Simulation summary

- Ca3LaHf4O12 [Pm, monoclinic]: r2SCAN meta-GGA average volume per atom 13.0 Å³ per atom
- Al6CON4 [P21]: HSEsol average volume per atom 10.5 Å³ per atom
- Zr5Al13Ge2 [I4/m, tetragonal]: r2SCAN meta-GGA average volume per atom 17.2 Å³ per atom
- WFe2Be [Fm-3m, cubic]: r2SCAN meta-GGA average volume per atom 11.7 Å³ per atom
- Co2Sn13 [P-1, triclinic]: r2SCAN meta-GGA average volume per atom 25.9 Å³ per atom
- tetragonal BTO [P4mm, tetragonal]: HSE06 hybrid DFT average volume per atom 12.9 Å³ per atom [measured: volume 12.81 Å³/atom (298 K, diffraction)]
- Zn3WN4 [Pmn21, orthorhombic]: r2SCAN meta-GGA average volume per atom 12.2 Å³ per atom
- Zr3Ru2OsB3 [P2/m, monoclinic]: r2SCAN meta-GGA average volume per atom 13.3 Å³ per atom